Benchmark for La3Al (Pm-3m)

Band gap
- calculated, optB88-vdW: 0.00 eV
- calculated, AM05: 0.00 eV
- calculated, hybrid DFT (HSE06): 0.00 eV
- calculated, r2SCAN+rVV10: 0.00 eV
- calculated, mBEEF: 0.00 eV
- calculated, PBE+D3(BJ): 0.00 eV
- calculated, r2SCAN+D3(BJ): 0.00 eV
- calculated, WC: 0.00 eV
- calculated, DFT (PBE): 0.00 eV
- calculated, DFT (r2SCAN): 0.00 eV
- calculated, HSE12s: 0.00 eV
- calculated, DFT (PBEsol): 0.00 eV
- calculated, DFT (LDA): 0.00 eV
- experiment: 0 eV (a metal, no gap)

Superconducting temperature
- calculated, anisotropic Eliashberg theory in r2SCAN: 15.6 K
- calculated, isotropic Eliashberg theory in PBEsol: 10.4 K
- calculated, anisotropic Eliashberg theory in PBEsol: 10.5 K
- calculated, DFT (r2SCAN): 16 K
- calculated, r2SCAN, by McMillan's formula: 12 K
- calculated, isotropic Eliashberg theory in r2SCAN: 16 K
- calculated, r2SCAN, by Allen and Dynes formula: 16 K
- experiment: 6.06 K (roughly, by heat capacity, on a single crystal)

Density
- calculated, DFT (r2SCAN): 5.95 g/cm³
- calculated, DFT (PBE): 5.95 g/cm³
- calculated, r2SCAN+rVV10: 6.06 g/cm³
- calculated, DFT (PBEsol): 6.313 g/cm³
- experiment: 5.576 g/cm³ (cubic, X-ray density)